Calculated properties

Formula & Symmetry & System & Method & Result & measured \\
\hline
KBiZr$_2$O$_6$ & C2/m & - & DFT (LDA) & mean electron effective mass 1.23 electron masses & - \\
CuGaF$_4$ & R-3m & - & DFT-PBEsol & volume 11 Å³ per atom & - \\
K5AgTe3 & P-62m & - & DFT-PBEsol & formation energy -0.8 eV per atom & - \\
Sr$_2$CuO$_3$ (distrontium cuprate) & Immm & +1.5% uniaxial strain along [010] & DFT-PBE & volume 15 Å³ per atom & unstrained Sr2CuO3 (Immm): volume 14.54 Å³/atom (diffraction) \\
Pb3ZrTi2O9 & Cmm2 & - & DFT-PBE & transverse speed of sound in a polycrystal 2.088 km/s; elastic Debye temperature 284.9 K & - \\
Cs$_2$BaSnI$_6$ & P4/m & +1% biaxial strain in the (001) plane & DFT-PBEsol & volume 51 Å³ per atom & - \\
ordered Ga$_{0.5}$Al$_{0.5}$N & P3m1 & - & PBE+D3(BJ) & formation energy -1.0 eV per atom & - \\
PbZrO$_3$ (PZO) & I4/m & on the lattice of PbTiO3 & DFT-PBE & mean electron effective mass 0.34 electron masses & - \\
TiVS$_4$ & P-3m1 & -2.4% biaxial strain in the (0001) plane, other dimensions held & DFT (LDA) & density of states within about 0.2 eV of the Fermi level 0.544 states/eV per atom; spin polarisation near the Fermi level 2.67 %; largest spin moment on one atom 0.212 μB & - \\
TiTaNbCo$_9$ & P4mm & - & MACE-MPA-0 (machine-learned potential) & volume 12 Å³ per atom & - \\
HfWN$_2$ & P-6m2 & - & revPBE & density of states within about 0.2 eV of the Fermi level 0.283 states/eV per atom & - \\
Bi$_3$SbTe$_6$ & Pm & +3% biaxial strain in the (001) plane, other dimensions held & SevenNet-0+D3(BJ) (machine-learned potential) & energy relative to the unstrained cell 13.94 meV/atom; mean in-plane stress, positive in tension 2.007 GPa & - \\